Simulation summary

[DFT (r2SCAN)] LaIrO4 (P21/c): calculated E_gap = 0.48 eV
[DFT (r2SCAN)] CsNa2PS4 (I-42m): volume per atom = 27.3 Å³/atom
[DD-RSH-CAM with spin-orbit coupling] langasite-type La3Ga5HfO14: calculated DD-RSH-CAM minimum direct gap minus fundamental gap = 0.06 eV
[DFT (r2SCAN)] intermetallic Sc2AgAl (102) (P4/mmm): workfunction = 3.76 eV
[r2SCAN+rVV10] SiF4 (100) (I-43m): surface energy σ = 0.13 J/m^2
[DFT (r2SCAN)] GdCo3B2 (P6/mmm), (11-21) surface: workfunction = 3.76 eV
[DFT (r2SCAN)] scandium lead carbide (Sc10Pb4C3) (I4/mmm): modulus of elasticity in shear = 62 GPa, modulus of elasticity = 152 GPa
[DFT (r2SCAN)] intermetallic Zr5OsIr2 (Amm2): bulk modulus K = 167 GPa
[DFT (r2SCAN)] strontium iridium oxide (Sr4Ir3O10) (P21/c): bulk modulus K = 115 GPa
[DFT (r2SCAN)] Y3NTe3 (P21/c) (remark: another defect is cheaper): E_form of the lowest-energy stoichiometric antisite pair = 5.63 eV
[r2SCANh] CrGe15Te8Se8 (P1): calculated E_gap = 1.15 eV
[r2SCAN+U, without spin-orbit coupling, over all directions] BiCo8O4(PO4)3F4 (P1): CBM effective mass = 1.35 m₀
[r2SCANh] mercury beryllium selenide (Hg3BeSe4) (I-42m): formation energy from the elements = -0.44 eV per atom
[hybrid DFT (HSE06)] silver cadmium aluminum telluride (AgCdAlTe3) (C2221), carriers: holes: HSE06 hole effective mass along the lightest direction = 0.50 m₀, largest principal hole effective mass (HSE06) = 0.69 m₀, assured valence-band density of states effective mass at the HSE06 level = 0.54 m₀, Nv*K* for holes (HSE06) = 0.9, assured hole Fermi surface complexity factor (HSE06) = 0.9, HSE06 minimum direct VB1–VB2 splitting near the VBM = 0.04 eV
[HSE06+D3] Pb2TeO5 (C2/c): net magnetic moment μ = 0.00 Bohr magnetons per atom
[DFT (r2SCAN)] L21 Ni2MnSb: formation energy from the elements = -0.19 eV per atom
[the study of doping limits (r2SCAN+rVV10, against HSE06's band edges)] kesterite-type Cu2MgSnSe4: EC − EF at the n-type doping limit = 0.365 eV, Fermi-level limit for hole doping, measured upward from the top of the valence band = 0.16 eV
[hybrid DFT (HSE06)] cesium selenide (Cs2Se3) (Cmc21): calculated E_gap = 1.65 eV
[DFT (r2SCAN)] potassium zinc arsenide (K4ZnAs2) (R-3m), neutral zinc vacancy: net magnetic moment of the vacancy supercell relative to the pristine supercell = 0.00 μB
[r2SCAN+rVV10] ZnC4N2H14Cl4 (001) (P21/c) (remark: the crystal distorts in a learned potential): E_vac − E_VBM (semilocal DFT) = 7.31 eV, electron affinity Eea calculated with a semilocal XC functional = 2.82 eV
[r2SCANh] PbMg3Ga8Sn4N16 (I-4m2), no spin: calculated E_gap = 0.57 eV
[hybrid DFT (HSE06)] yttrium indium oxide (Y3InO6) (Ia-3): net magnetic moment μ = 0.00 Bohr magnetons per atom
[DFT (r2SCAN)] thallium mercury tungsten telluride (Tl16Hg7WTe16) (P1): volume per atom = 35.0 Å³/atom
[r2SCAN+rVV10] CuSbS (Pnma): net magnetic moment μ = 0.00 Bohr magnetons per atom
[HSE06+D3] cesium cerium oxide (Cs2CeO3) (Cmc21): volume per atom = 22.8 Å³/atom
[DFT (r2SCAN)] aluminum titanium ruthenium oxide (Al16Ti7RuO40) (Fmm2): bulk modulus K = 202 GPa
[r2SCAN+U] lanthanum molybdenum oxide (La2MoO6) (I41/acd): formation energy from the elements = -3.15 eV per atom
[DFT (r2SCAN)] La3As2Se (Immm) (remark: 99% if the elements aren't told apart): Wulff area fraction of the main facet family = 65 %
[DFT (r2SCAN)] NbO2 (I41/a), no spin: bulk modulus K = 229 GPa [lab value: NbO2 (distorted rutile (alpha), I41/a): bulk modulus = 236 GPa (single crystal, ultrasonic measurements)]
[the study of a defect (r2SCAN, against HSE06's band edges)] lead zirconium titanium oxide (Pb4Zr3TiO12) (I4mm), oxygen vacancy: O vacancy formation energy under O-poor conditions with the Fermi level at mid-gap = 0.20 eV
[DFT (r2SCAN)] SrPd2In (P63/mmc), (10-12) surface: surface energy σ = 0.89 J/m^2
[r2SCAN+rVV10] mercury cadmium selenide (HgCd3Se4) (P-43m): calculated min. direct gap = 0.56 eV